Simulation summary

Compound  Space group  System  observed  Method  Remark  Result
VRuPtPd  Pmmm  on the lattice of TaRuPtPd  -  TM  -  near-Fermi-level density of states (DOS, window half-width ≈ 0.2 eV) 1.041 states/eV per atom; mean Fermi velocity ⟨vF⟩ 2.768 10⁵ m/s
HfNb2TaC4  Pmmm  on the lattice of TiNb2TaC4  -  r2SCAN+D3(BJ)-ATM  -  near-Fermi-level density of states (DOS, window half-width ≈ 0.2 eV) 0.322 states/eV per atom
Re3Si4  I4/mmm  at 16 GPa  -  SG4  -  near-Fermi-level density of states (DOS, window half-width ≈ 0.2 eV) 0.363 states/eV per atom
rhombohedral LaFeO3  R-3c  -  LaFeO3 (orthorhombic perovskite, Pnma): ordered moment 3.9 μB (for Fe)  AM05  -  near-Fermi-level density of states (DOS, window half-width ≈ 0.2 eV) 0.605 states/eV per atom; spin polarisation in the vicinity of the Fermi level -48.57 %; maximum atom-resolved spin moment 3.181 μB
BaAg2Si2  I4/mmm  -2% biaxial strain in the (110) plane  -  LDA (VWN)  -  near-Fermi-level density of states (DOS, window half-width ≈ 0.2 eV) 0.380 states/eV per atom
HfZr3C4  Pm-3m  -  -  HSE06  -  near-Fermi-level density of states (DOS, window half-width ≈ 0.2 eV) 0.067 states/eV per atom
WMoPt2  Cmmm  -  -  OFR2  -  near-Fermi-level density of states (DOS, window half-width ≈ 0.2 eV) 0.789 states/eV per atom; mean Fermi velocity ⟨vF⟩ 3.880 10⁵ m/s
ZrNi2P2  P-3m1  -  -  LDA  doubtful: the average over energy may be far from the value at the Fermi level itself, and can even change the other way  near-Fermi-level density of states (DOS, window half-width ≈ 0.2 eV) 0.707 states/eV per atom
half-Heusler MgPtSb  F-43m  -  -  GGA-PBEsol  -  near-Fermi-level density of states (DOS, window half-width ≈ 0.2 eV) 0.415 states/eV per atom; mean Fermi velocity ⟨vF⟩ 8.022 10⁵ m/s; ħω_p (directional average) 6.133 eV; directionally averaged resistivity–mean free path product 11.49 10⁻¹⁶ Ω m²
Rh2In3  P-3m1  -  -  r²SCAN  -  near-Fermi-level density of states (DOS, window half-width ≈ 0.2 eV) 0.616 states/eV per atom
RuIr2  I4/mmm  on the lattice of RuPt2  -  rSCAN  -  near-Fermi-level density of states (DOS, window half-width ≈ 0.2 eV) 0.887 states/eV per atom; mean Fermi velocity ⟨vF⟩ 6.233 10⁵ m/s
GeSiC  Imm2  -  -  GFN1-xTB (tight binding)  -  near-Fermi-level density of states (DOS, window half-width ≈ 0.2 eV) 0.081 states/eV per atom
TaCo  Pm-3m  on the lattice of VCo  -  HSEsol  -  near-Fermi-level density of states (DOS, window half-width ≈ 0.2 eV) 0.236 states/eV per atom; spin polarisation in the vicinity of the Fermi level 25.20 %; maximum atom-resolved spin moment 1.665 μB
Hf4ZnGaN2  P-6m2  -  -  rVV10  -  near-Fermi-level density of states (DOS, window half-width ≈ 0.2 eV) 0.316 states/eV per atom
ScCu4In  F-43m  -  -  rev-vdW-DF2  -  near-Fermi-level density of states (DOS, window half-width ≈ 0.2 eV) 0.112 states/eV per atom
TaN2F4  P-1  -1.5% uniaxial strain along [001]  -  rVV10  -  near-Fermi-level density of states (DOS, window half-width ≈ 0.2 eV) 0.682 states/eV per atom